| crystal | space group | functional | result | observed |
|---|---|---|---|---|
| Co(SO4)2 | P1 | r²SCAN+U | hole effective mass at 21° from [101] 8.0 m0; effective hole mass along a direction 23 degrees from the crystallographic b axis 32 m0 | - |
| hexagonal Gd(OH)₃ | - | DFT (r2SCAN) | total magnetic moment per atom 0.00 μB per atom | saturation moment per atom 0.9986 μB (powder, in a saturating field, 2 K, SQUID magnetisation) |
| LiAg₂AlF₆ | Fm3̄m | DFT (r2SCAN) | electron density-of-states effective mass 0.48 m0; effective DOS N_c (T = 300 K) 8.4e+18 cm⁻³; energy separation to the next conduction band 3.09 eV; effective hole mass 4.2 m0; density of states effective mass of holes 27 m0; VB effective density of states at 300 K 3.5e+21 cm⁻³ | - |
| CaAu₄In | Cmmm | DFT (r2SCAN) | perceptual lightness L* 86; a* 0.00; b* 2; chroma (C*_ab) 2 | - |
| Y₃Co₆Sn₅ | Immm | DFT (r2SCAN) | heat of formation -0.33 eV atom⁻¹ | - |
| Cs2CaP2O6 | R-3m | DFT (r2SCAN) | average Bader charge of Cs 0.86 e; average Bader charge of Ca 1.69 e; average Bader charge of P 3.02 e; average Bader charge of O -1.57 e | - |
| CrMnSb2 | P-3m1 | DFT (r2SCAN) | abs(C_Q) for Mn 18.2 MHz; highest Mn NQR frequency 5.45 MHz; V_zz(Sb) 1.45 ×10²¹ V/m²; Sb-site field-gradient asymmetry parameter 0.00; abs(C_Q) for Sb 19.0 MHz; highest Sb NQR frequency 5.71 MHz | - |
| MgGa4S7 | Pmn21 | DFT (r2SCAN) | shear modulus of elasticity 20.3 GPa; Young's modulus 49.1 GPa; Poisson's ratio (μ) 0.21; volumetric mass density 3.07 g cm⁻³; B 28.3 GPa; elastic anisotropy index Aᵁ 0.82 | - |
| YNi₄In | Cmmm | DFT (r2SCAN) | Ni–Ni nearest-neighbor distance 2.44 Å; minimum nickel–indium bond distance d_min 2.55 Å; minimum yttrium–nickel bond distance d_min 2.77 Å | - |
| ThZr2Sn | Cmcm | DFT (r2SCAN) | Zr–Zr nearest-neighbor distance 3.12 Å; minimum zirconium–tin bond distance d_min 3.15 Å; minimum thorium–tin bond distance d_min 3.25 Å | - |
| AuTe2S | P-1 | r²SCAN+rVV10 | intensity reflection coefficient at 450 nm 53 %; intensity reflection coefficient at 550 nm 54 %; intensity reflection coefficient at 633 nm 51 %; intensity reflection coefficient at 650 nm 50 % | - |
| Y2MgCo2 | Cmmm | DFT (r2SCAN) | number of electrons in occupied 4d states per Y atom 2.3; barycentre of the filled part of the Y 4d band referenced to the Fermi energy -1.70 eV; number of electrons in occupied 3d states per Co atom 7.9; barycentre of the filled part of the Co 3d band referenced to the Fermi energy -2.15 eV | - |
| BaMnO₃ | P6₃cm | r²SCAN+U | CBM effective mass 3.80 m0 | - |
| SbF5 | I4/m | hybrid DFT (HSE06) | computed lowest direct bandgap 6.61 eV; computed energy gap including spin-orbit interaction 6.26 eV; computed lowest direct energy gap with spin–orbit effects 6.60 eV | - |
| Tl₃SbS₄ | P1̄ | r²SCAN+rVV10 | bulk-to-shear modulus ratio 2.32; longitudinal sound velocity 2.35 km/s; transverse speed of sound 1.23 km/s; average acoustic velocity 1.37 km/s; characteristic Debye temperature Θ 136 K; theoretical minimum κ_L 0.29 W/(m·K) | - |
| MoNiPt₂ | I4/mmm | DFT (r2SCAN) | logarithmic volume derivative of the magnetic moment 8.13; B 278 GPa | - |